DFT results

IrO2 in Pa-3 by MACE-MPA-0 (machine-learned potential) -> volume per atom 10.2 Å3/atom [observed: IrO2 (P42/mnm): volume 10.68 Å³/atom (diffraction)]
InPt2Sc in P4/mmm, #123 by r²SCAN -> volume per atom 17.6 Å3/atom
GaCu2Ni3 in Cmmm, #65 by r²SCAN -> volume per atom 11.2 Å3/atom
ordered Sn0.3Ge0.3Si0.4 in Imm2, #44 by r²SCAN -> volume per atom 25.0 Å3/atom
BiInRbCsI6 in F-43m, #216 by HSE06 -> volume per atom 50.1 Å3/atom
Sn2TaSSe5 in Cm, #8 by rVV10 -> volume per atom 26.2 Å3/atom
Ni4WNb3Ge4 in Pm, #6 by GGA-PBEsol -> volume per atom 13.7 Å3/atom
PbCs2Cl2IBr in Fmm2, #42 by BEEF-vdW -> volume per atom 46.0 Å3/atom